AM05 gives Sr4Al3Ga3 (Amm2) an electronic DOS in a window of about ±0.4 eV centered on the Fermi energy of 0.639 states/eV per atom. SevenNet-l3i5 (machine-learned potential) predicts that Cs₃K₂AgSb₂(112̄0) surface (No. 166) (9.3 Å film) has a γ_surf of 0.12 J/m². r²SCAN gives YSc2Hf3N6 (C2/m) a cell volume per atom of 11.9 Å³/atom. HSE gives Zr₄WZn₃(110) surface (No. 123) (7.1 Å film) a vacuum work function of 4.23 eV. HSE gives Hf4AlP (P4/mcc) an electronic DOS in a window of about ±0.4 eV centered on the Fermi energy of 0.429 states/eV per atom. HSE gives the (100) surface of Fe5Ga (C2/m) (6.9 Å film) a vacuum work function of 3.88 eV. r²SCAN+rVV10 predicts that a neutral vacant Ni site in RuNi₂Cu (No. 187) (36-atom cell) has an electronic DOS in a window of about ±0.4 eV centered on the Fermi energy of 1.111 states/eV per atom. rigid-ion Morse (force field) predicts that Sr2SnO4 (Fddd) has a compression modulus of 56 GPa. Measurements on Sr2SnO4 (I4/mmm) find a bulk modulus of 122 GPa (powder, synchrotron XRD in a diamond anvil cell). LDA gives a Ge-on-Si substitution (site 4 of 4) in IrPt₂PdSi₄ (No. 6) (25% Ge) an electronic DOS in a window of about ±0.4 eV centered on the Fermi energy of 0.251 states/eV per atom. r²SCAN+rVV10 gives a P-on-Cu substitution (site 2 of 2) in Cu₂ZnGeTe₄ (No. 82) (1 in 8) (remark: doubtful: it includes the strain energy of another functional's geometry) an energy of substitution of 2.81 eV. SevenNet-0 (machine-learned potential) gives a Ca-on-Mg substitution (10-fold site) in BaMg₈Al₄ (No. 139) (1 in 32) an energy of substitution of -0.05 eV. r²SCAN+SOC predicts that a Hf-on-Ti substitution in Ti₂NbAl₉ (No. 139) (1 in 8) has an electronic DOS in a window of about ±0.4 eV centered on the Fermi energy of 0.322 states/eV per atom. r²SCAN+rVV10 predicts that a neutral vacant Al site (next to 2 Al and 10 Ni) in Ni₇Al₃ (No. 12) (30-atom cell, Ni-rich) has a formation energy E_f of 1.84 eV. r²SCAN predicts that a neutral vacant Al site (site 1 of 3) in TiAl₅ (No. 65) (36-atom cell) has an average outward relaxation of the first-neighbor shell around the defect of -0.021 Å and a maximum change in position of a host atom of 0.103 Å. LDA predicts that a neutral Sc interstitial in Sc2C (R-3m) (36-atom cell) has an electronic DOS in a window of about ±0.4 eV centered on the Fermi energy of 0.774 states/eV per atom. HSE predicts that the (100) surface of Na2ZnPH (P21/m) (12.0 Å film) has a γ_surf of 0.28 J/m².